Calculated properties

Within PBE+D3(BJ), chalcopyrite CuAlSe₂ (space group I-42d) is found to have a calculated smallest valence-to-conduction band gap at the same k-point of 1.052 eV. As measured, it has a band gap of 2.7 eV (chalcopyrite, 298 K).
Within PET-OMat-S+D3(BJ) (machine-learned potential), Mo4 S4 Se1 Te3 (space group Pm) (-0.5% biaxial strain in the (001) plane) is found to have an elastic strain energy of 0.638 meV/atom and an average in-plane normal stress (+ tensile, − compressive) of -1.014 GPa.
Within r2SCAN+D3(BJ), wurtzite InN (+1.5% shear strain between [11-20] and [0001]) (remark: without LO-TO splitting) is found to have a highest phonon wavenumber at q = 0 (without LO–TO splitting) of 581 cm-1. As measured, InN (F-43m) has a highest zone-centre phonon of 457 cm⁻¹ (film, Raman scattering).
Within PBE0, Ga1 O6 Sc3 (space group R3) (at 5 GPa) is found to have a calculated smallest valence-to-conduction band gap at the same k-point of 6.812 eV.